Q: What does evGW0@r2SCAN give for MgZn2CdS2Se2 [No. 6]?
A: The calculated band gap Eg is 2.94 eV.

Q: What does HSE06 give for SnCd2SSe2 [No. 156]?
A: The calculated band gap Eg is 0.33 eV.

Task: estimate the MGGAC result for NaBaAs [F-43m] (on the lattice of NaBaSb).
Answer: calculated band gap Eg 1.58 eV

Q: What does PBEsol give for MgTiIrAl [No. 216]?
A: The calculated band gap Eg is 0.90 eV.

Task: estimate the MGGAC result for FrK2H3 [P-3m1].
Answer: calculated band gap Eg 3.23 eV

Task: estimate the r2SCAN result for Ga2Al3As5 [R3m].
Answer: calculated band gap Eg 1.58 eV

Q: What does HISS give for caesium tribromide [No. 166]?
A: The calculated band gap Eg is 3.87 eV.

Q: What does HISS give for Ta4GaSi [No. 97]?
A: The calculated band gap Eg is 0.00 eV.

Task: estimate the HSE06 result for La2Ni2GeAs [No. 187].
Answer: calculated band gap Eg 0.00 eV

Q: What does r2SCAN+D3(BJ) give for Li3RhO4 [No. 65] (-1% (010) biaxial strain)?
A: The calculated band gap Eg is 0.76 eV.

Task: estimate the r2SCAN+D4 result for LaLuCu2O2Se2 [No. 99] (-2% (100) biaxial strain).
Answer: calculated band gap Eg 1.52 eV

Task: estimate the M06-SX result for PtAl3 [No. 164] (using the CuAl3 cell parameters).
Answer: calculated band gap Eg 0.00 eV

Q: What does RS-DDH give for magnesium germanium nitride [No. 122]?
A: The calculated band gap Eg is 4.25 eV.
Experiment gives MgGeN2 (Pna21) a band gap of 4.28 eV (film, optical transmittance).

Q: What does r2SCAN give for AgCuSc2Se4 [No. 121]?
A: The calculated band gap Eg is 1.51 eV.

Q: What does HSE06+D3(BJ) give for Zr3S3SeTe2 [No. 8] (+1.5% (001) biaxial strain)?
A: The calculated band gap Eg is 0.76 eV.

Q: What does HSE06+D3(BJ) give for InGaTe2 [P3m1] (+1.2% biaxial strain in the (0001) plane)?
A: The calculated band gap Eg is 0.63 eV.

Q: What does PBEsol+DMFT give for Ta2NbPt3Al6 [Cmmm]?
A: The calculated band gap Eg is 0.00 eV.

Task: estimate the r2SCAN result for CdMg3ZnS2Te3 [Cm].
Answer: calculated band gap Eg 1.76 eV

Task: estimate the HSE06 result for BaSnF6 [Fm-3m] (+0.8% biaxial strain in the (001) plane).
Answer: calculated band gap Eg 8.10 eV

Q: What does PBEsol+DMFT give for MgRuO4 [P2/c]?
A: The calculated band gap Eg is 0.00 eV.

Q: What does DD-r2SCANH give for Na2SrPbI6 [No. 146]?
A: The calculated band gap Eg is 5.19 eV.

Q: What does LMBJ give for AlIn3S2Se4 [No. 8]?
A: The calculated band gap Eg is 2.46 eV.

Q: What does r2SCAN+D4 give for ordered AlP0.6Sb0.4 [No. 119]?
A: The calculated band gap Eg is 1.03 eV.

Task: estimate the HSE06 result for Na2TlPS4 [No. 121].
Answer: calculated band gap Eg 3.70 eV

Task: estimate the PBE0 result for KAgGa2S4 [I-42m].
Answer: calculated band gap Eg 2.80 eV

Q: What does OFR2 give for SnTaNbO6 [No. 8]?
A: The calculated band gap Eg is 1.90 eV.

Q: What does HSE06 give for AlSe [Fm-3m] (on the lattice of InSe)?
A: The calculated band gap Eg is 0.00 eV.

Q: What does TPSS give for La2Ti4PdRh3 [Amm2]?
A: The calculated band gap Eg is 0.00 eV.

Task: estimate the HSE06 result for Ba2AuO2Cl [R-3m].
Answer: calculated band gap Eg 3.60 eV

Q: What does HISS give for InAl3As2SbP [No. 6] (using the InGa3As2SbP cell parameters)?
A: The calculated band gap Eg is 1.62 eV.

Task: estimate the rSCAN result for TiOs2Si [No. 225] (remark: doubtful: so small a gap may close between the k-points).
Answer: calculated band gap Eg 0.07 eV

Task: estimate the DD-r2SCANH result for MgCN2 [R-3m] (+0.5% uniaxial strain along [0001]).
Answer: calculated band gap Eg 6.51 eV